Crystal, Space group, System, Theory, Remark, Computed minimum direct band gap [eV], experiment
ordered Sn₀.₃₇₅Si₀.₆₂₅, "C2/c, No. 15", -2.4% uniaxial strain parallel to [100], PBE0@PBE, -, 1.556, -
h-boron nitride, "P6₃/mmc, No. 194", +1.5% [11-20]/[1-100] shear strain, optB88-vdW, -, 3.644, "BN (hexagonal (layered), P63/mmc): smallest direct gap 6.42 eV (film, 300 K, photocurrent excitation spectroscopy)"
GeO2, P63/mmc, -, HSE06@PBE, -, 4.855, "GeO2 (rutile, P42/mnm): band gap 4.6 eV"
ordered Mg₀.₇₅Zn₀.₂₅Se, "P-43m, No. 215", at the lattice parameters of ZnCd₃Se₄, HSE06+D3(BJ), -, 2.792, -
GeBiSbTe₄, -, 2D form, PBE, -, 1.010, -
ordered NaCl₀.₇₅Br₀.₂₅, "I4/mmm, No. 139", biaxially strained by +1.5% in the (100) plane, r²SCAN, -, 5.405, -
half-Heusler NiHfSi, -, -, GW (G₀W₀@PBEsol), -, 1.803, -
BiBaLi, "P-6m2, No. 187", -, GW (G₀W₀@PBE), -, 0.807, -
ordered Sr₀.₅Ca₀.₅O, "R-3m, No. 166", +1.2% uniaxial strain parallel to [0001], HSE06+D4, -, 5.218, -
ordered ZnS₀.₇₅Se₀.₂₅, "P3m1, No. 156", -2% uniaxial strain parallel to [11-20], HSE06@PBE, -, 2.624, -
Zr3TiS8, Amm2, -, HSE06+D3(BJ)-ATM, -, 1.329, -
ordered K₀.₅Na₀.₅ZnF₃, "Fm-3m, No. 225", -3% uniaxial strain parallel to [001], HSE06@PBE, -, 5.821, -
ordered Cd₀.₈₇₅Zn₀.₁₂₅Se, "P3m1, No. 156", -, r²SCAN, -, 1.094, -
Nb2O5, Pmmn, -, HSE06@PBE, -, 4.961, "Nb2O5 (orthorhombic, Pbam): band gap 3.5 eV"
wurtzite zinc selenide, "P6₃mc, No. 186", -, GW (G₀W₀@PBE), -, 2.422, band gap 2.8 eV (wurtzite)
InB2N3, Cmc21, -1.5% biaxial strain in the (100) plane, PBEsol, -, 1.267, -
BiSbSeTe₂, -, "2D form, in-plane ε_xx = ε_yy = +1.5%", PBE, -, 0.988, -
InAl3P2As2, P3m1, -, HSE06, -, 1.734, -
Sn₃HfO₈, "Cmmm, No. 65", -, PBEsol, -, 1.853, -
Si5Ge3, P-43m, -2.4% biaxial strain in the (111) plane, GW (G₀W₀@PBE), -, 0.694, -
ordered W₀.₅Mo₀.₅Te₂, "P-6m2, No. 187", biaxially strained by +1.5% in the (0001) plane, optB88-vdW, -, 0.692, -
BiNa₂SbO₆, "R3, No. 146", -, SCAN, -, 2.178, -
TaAlSn₂O₆, "P4/mmm, No. 123", -, HSE06@PBE, -, 2.359, -
YMgKN₂, "P-4m2, No. 115", pressurized to 1 GPa, revPBE+SOC, -, 1.703, -
bismuth scandate (BiScO₃), "R3c, No. 161", -, HSE06, -, 4.362, -
ordered MoS₁.₂₅Se₀.₇₅, "Pm, No. 6", "ordering with Pm symmetry, 35% of pairs unlike", GFN1-xTB (tight binding), doubtful: it relaxed to a cell whose proportions differ from the given one's by over 8%, 0.723, -
magnesium silicon nitride (MgSiN₂), "P3m1, No. 156", biaxially strained by +1.5% in the (0001) plane, GW (G₀W₀@PBE), -, 2.562, "MgSiN2 (Pna21): smallest direct gap 6.35 eV (film, optical transmittance)"
ordered Al₀.₂₅Ga₀.₇₅BNP, "P-6m2, No. 187", biaxially strained by +2% in the (0001) plane, HSE06@PBE, -, 0.877, -
HfSiN₂O, "Cc, No. 9", -, r2SCAN+rVV10, -, 3.986, -
Ge, P43212, -, PW91, -, 0.249, -
Al₂Ga₄P₅As, "Pmm2, No. 25", pressurized to 3 GPa, PW91, -, 1.520, -
Al₃B₅N₈, "Pmm2, No. 25", -, PBE0@PBE, -, 4.820, -